First-principles data

Na2Al2S3Te (space group C2) by LDA -> atomic volume 23.6 Å³ per atom
TaNbSiC3 (space group P3m1) by SCAN+rVV10 -> atomic volume 12.7 Å³ per atom
Ti3Se2S4 (space group C2/m) by BEEF-vdW -> atomic volume 21.9 Å³ per atom
BaMg2SeS2 (space group Immm), -3% uniaxial strain along [001] by PBEsol -> atomic volume 23.2 Å³ per atom
W3Fe (space group Cmmm) by HISS -> atomic volume 15.1 Å³ per atom
LiHSe (space group Cc), -0.8% uniaxial strain along [001] by PET-OMat-S (machine-learned potential) -> atomic volume 18.5 Å³ per atom
Sr2TeBr2 (space group R-3m), uniaxially strained by +1.5% along [0001] by rev-vdW-DF2 -> atomic volume 37.6 Å³ per atom
CuAlCl4 (space group I-4) by PBEsol0 -> atomic volume 25.0 Å³ per atom; vs experimental value: CuAlCl4 (Pna21): volume = 25.06 Å³/atom (293 K, diffraction)
KCdSbI5Br (space group P1) by PBEsol -> atomic volume 41.2 Å³ per atom
Ba4ZnCd (space group Cmmm), (001) biaxial strain, ε = -3% by PBEsol -> atomic volume 40.2 Å³ per atom
V6N (space group P-31m) by r2SCAN-L -> atomic volume 12.5 Å³ per atom
Cs2TiCl4Br2 (space group C2/m) by PET-OMAD-S (machine-learned potential) -> atomic volume 30.4 Å³ per atom